First-principles data

## Zr3RuRh2 (10-10) surface (space group P-3m1), film thickness 8.0 Å
HSE results
near-Fermi-level density of states (DOS, window half-width ≈ 0.2 eV): 0.566 states/eV per atom

## Cs2CrF6 (space group Fm-3m), (110) surface, 12.6 Å film
r2SCAN+rVV10 results
largest on-site spin moment: 1.710 Bohr magnetons

## ordered Nb2W2.5Mo0.5 (101) surface (space group P4/mmm), film thickness 12.5 Å
r2SCAN+SOC results
remark: doubtful: it includes the strain energy of another functional's geometry
surface energy γ: 3.59 J m-2

## SrZnO2 (space group Pna2_1)
HISS results
calculated bandgap energy: 4.48 eV
lab value: SrZnO2 (Pnma): band gap = 3.95 eV (nanostructure, optical absorption edge)

## YLuF6 (space group Fm-3m)
WC results
calculated bandgap energy: 6.79 eV

## AuCoS2 (10-10) surface (space group R-3m), film thickness 9.6 Å
r²SCAN results
surface energy γ: 1.15 J m-2

## BaCaGeS4 (space group P21/m), Cl substituting for S (site 1 of 3), 1 in 16
r²SCAN results
substitutional energy: 0.21 eV

## SnTiO3 (space group Pm), Bi_Sn, sublattice concentration 1/6
DFT-LDA results
remark: doubtful: it includes the strain energy of another functional's geometry
substitutional energy: 1.20 eV

## Sc4Au2CuGa (11-20) surface (space group R-3m), film thickness 4.7 Å
PET-OMat-S (machine-learned potential) results
surface energy γ: 1.07 J m-2

## In3P2Sb (space group Pmm2)
PET-OMat-S (machine-learned potential) results
aggregate shear-wave velocity V_S: 2.285 km s⁻¹
θ_D from elastic constants: 244.9 K

## SrLaCo (space group Cmcm)
r²SCAN results
remark: without LO-TO splitting
ω_max(Γ): 215 1/cm

## V4CuTe8 (space group F-43m), (001) surface, 10.7 Å film
HSE results
near-Fermi-level density of states (DOS, window half-width ≈ 0.2 eV): 0.301 states/eV per atom
spin polarization near E_F: 6.62 %
largest on-site spin moment: 2.109 Bohr magnetons